Simulation summary

Compound	Space group	Case	Functional	Remark	Result	experiment
Nb3WS5Te3	Cm, monoclinic	-	LDA	doubtful: it includes the strain energy of another functional's geometry	formation energy -0.91 eV/atom	-
Zr2Si	I4/mcm, tetragonal	Zn_Si, substitution level 1/8	GGA-PBEsol	-	density of states within about 0.4 eV of the Fermi level 0.678 states/eV per atom	-
TiNbO4	Cmmm, orthorhombic	(100)-oriented surface, film thickness 6.6 Å	GGA-PBEsol	-	density of states within about 0.2 eV of the Fermi level 0.459 states/eV per atom	-
InP	-	film, in (110) orientation,, approx. thickness 8 Å, Sb instead of the outermost P	GGA-PBE	-	electron affinity 3.59 eV	-
rhombohedral AgBiSe2	R-3m	neutral Bi vacancy, 28-atom cell, from the pure elements	LDA	doubtful: it includes the strain energy of another functional's geometry	formation energy 1.41 eV	-
moissanite-6H (SiC)	-	-	PBE+D3	-	calculated widest gap near the Fermi level 2.034 eV; calculated gap between filled and empty levels 2.034 eV	band gap = 2.86 eV (6H, 300 K)
ordered GaSe0.625Te0.25S0.125	-	ultrathin sheet	r²SCAN	doubtful	hole mass (harmonic mean over directions) 2.055 m_e	-
L12 TiCo3	-	(111)-oriented surface, film thickness 4.1 Å	GGA-PBEsol	doubtful	density of states within about 0.2 eV of the Fermi level 1.217 states/eV per atom; spin polarisation near the Fermi level -48.06 %; largest spin moment on one atom 1.187 μB	-
AlP	-	film, in (110) orientation,, approx. thickness 10 Å, As instead of the outermost P	r²SCAN	-	electron affinity 4.64 eV	-
alpha-quartz SiO2	P3221	(0001) surface, 7.3 Å film	HSE06@PBE	-	calculated band gap 5.53 eV	bulk SiO2 (hexagonal, P3121): band gap = 8.9 eV (direct)
ordered W0.25Mo0.75Te2	P-6m2, hexagonal	neutral W_Mo (site 1 of 2), 36-atom supercell, referenced to the pure elements	PET-OMat-S (machine-learned potential)	doubtful: it includes the strain energy of another functional's geometry	formation energy 0.60 eV	-
ordered W0.8Mo0.2N	P-6m2, hexagonal	O_N (site 1 of 3), substitution level 1/20	r²SCAN	-	lattice constant a 2.856 Å; lattice constant c 14.64 Å; mean distance from the doped site to its 6 nearest neighbours 2.310 Å; change in volume per atom 1.080 %	-
KNi2Se2	I4/mmm	(100) surface, 3.9 Å film	SevenNet-0 (machine-learned potential)	-	surface energy 0.08 J/m2	-
SrSnP	P4/nmm	neutral Sn interstitial, 24-atom cell	GGA-PBE	-	density of states within about 0.4 eV of the Fermi level 0.233 states/eV per atom	-
Zr2Ga	I4/mcm, tetragonal	neutral Zr_Ga, 24-atom supercell	r²SCAN	-	mean outward shift of the defect site's first shell of neighbours 0.058 Å; largest shift of a host atom 0.065 Å	-
WMo2	Fmmm, orthorhombic	(010)-oriented surface, film thickness 11.1 Å	LDA	doubtful: it includes the strain energy of another functional's geometry	surface energy 3.35 J/m2	-
zinc-blende GaAs	-	(110)-oriented surface, film thickness 8.1 Å	HSE06@PBE	-	ionization potential 5.33 eV	ionisation energy = 5.56 eV ((110) face)
BaSrBi	Imm2	(100) surface, 7.7 Å film	GGA-PBEsol	-	work function 2.53 eV	-
TiO2	P6222, hexagonal	(10-11)-oriented surface, film thickness 3.9 Å	GGA-PBEsol	-	mean distance to the nearest neighbour 1.868 Å; distance between the film's outermost nuclei 2.005 Å; shortest distance between two atoms 1.864 Å	-
cuprite Cu2O	-	F_O, substitution level 1/8	PBEsol+D3(BJ)	doubtful: it includes the strain energy of another functional's geometry	substitution energy 1.65 eV	-
ordered Sn0.5Ge0.5O2	P-421m, tetragonal	(100)-oriented surface, film thickness 4.6 Å	GGA-PBEsol	-	electron affinity 5.93 eV	-
In2BP2As	I-4m2, tetragonal	neutral In_As, 30-atom supercell	LAK	doubtful	density of states within about 0.4 eV of the Fermi level 0.234 states/eV per atom	-
hcp Hf	P63/mmc, hexagonal	(10-10)-oriented surface, film thickness 8.2 Å	revPBE	doubtful: it includes the strain energy of another functional's geometry	surface energy 1.77 J/m2	-
B2 AuMg	-	(110)-oriented surface, film thickness 18.4 Å	PBE+D3	-	work function 4.16 eV	-